DFT results

Cd₂SSe in #115 by HSE06 => computed band gap 1.7 eV
Ga₂AlNP₂ in #119, +3% axial strain along [001] at fixed cross-section by PBEsol => strain-induced change in total energy 7.142 meV/atom, uniaxial tensile stress (negative in compression) 4.530 GPa
InGaSc₂N₄ in #160, lattice fixed to that of InGaAl₂N₄ by HISS => computed minimum direct energy gap 3.703 eV
Sc₂NiSb in #38 by PBEsol => DOS within ~0.2 eV of EF 0.645 states/eV per atom, average electron speed at the Fermi level 2.794 10⁵ m/s
lead metaniobate in #12, (001)-plane biaxial strain: -3% by HSE06 => frequency of the lowest Γ-point optical mode (negative values denote imaginary frequencies) 53.71 cm^-1
W3Nb in Pm-3n by r²SCAN => calculated density 16.03 g/cc, average nearest-neighbour interatomic distance 2.631 Å, unit-cell edge length a 5.111 Å, average nearest-neighbor distance at the 12-coordinate Nb site 2.857 Å
HfPtAg₂ in #139, lattice fixed to that of HfPtPd₂ by optB86b-vdW => DOS within ~0.2 eV of EF 0.453 states/eV per atom, average electron speed at the Fermi level 4.548 10⁵ m/s
SnSi₁₁ in #156, lattice fixed to that of GeSi₁₁ by HSE06 => DOS within ~0.4 eV of EF 0.051 states/eV per atom
Na₂ScSbTe₄ in #10 by LDA (VWN) => computed band gap 0.9 eV
Cs₂KMoBrF₅ in #107, (001)-plane biaxial strain: -3% by HSE06 => computed band gap 3.7 eV
GePb₄C₄Sn in #82 by PBEsol => bulk modulus B 84 GPa
ScZrIn in #63 by PBEsol => average volume per atom 22 Å³ per atom
indium tantalate in #12 by LDA => average volume per atom 14 Å³ per atom; vs expt.: InTaO4 (P2/c): volume 11.98 Å³/atom (diffraction)
RuNi₂Si₃ in #123 by MVS => DOS within ~0.2 eV of EF 0.273 states/eV per atom
BaSrGe₂O₆ in #225 by SCAN => heat of formation -2.4 eV per atom
corundum-type indium sulfide, under +3% shear between [0001] and [11̄00] by PET-OMAD-S (machine-learned potential) (remark: without LO-TO splitting) => ω_max(Γ) 341 cm^-1; vs expt.: unstrained In2S3 (tetragonal defect spinel, I41/amd): highest zone-centre phonon 367 cm⁻¹ (Raman scattering)
Sn₂SSeTe₂ in #156, (0001)-plane biaxial strain: +2% by r²SCAN+D3(BJ) => average volume per atom 28 Å³ per atom
VRh₂Ga in #123 by PBEsol => unit-cell edge length a 2.786 Å, cell parameter along the c axis 6.855 Å, calculated density 10.19 g/cc, average nearest-neighbour interatomic distance 2.607 Å
V2Ni3Pd in Pmm2 by r²SCAN => average volume per atom 12 Å³ per atom
ScZnSn in #63 by r²SCAN => average volume per atom 20 Å³ per atom
SrZrCu₂ in #123 by PBEsol => frequency of the lowest Γ-point optical mode (negative values denote imaginary frequencies) 73.31 cm^-1
AgGaSe2 in P-4m2, on the lattice of AgAlSe2 by B1WC => computed band gap 0.9 eV; vs expt.: unstrained AgGaSe2 (chalcopyrite, I-42d): band gap 1.8 eV (298 K, direct)
IrPt₅Ni₃ in #157 by PBEsol (remark: without LO-TO splitting) => ω_max(Γ) 261 cm^-1
MgCd₂S₃ in #71 by PBEsol => average volume per atom 19 Å³ per atom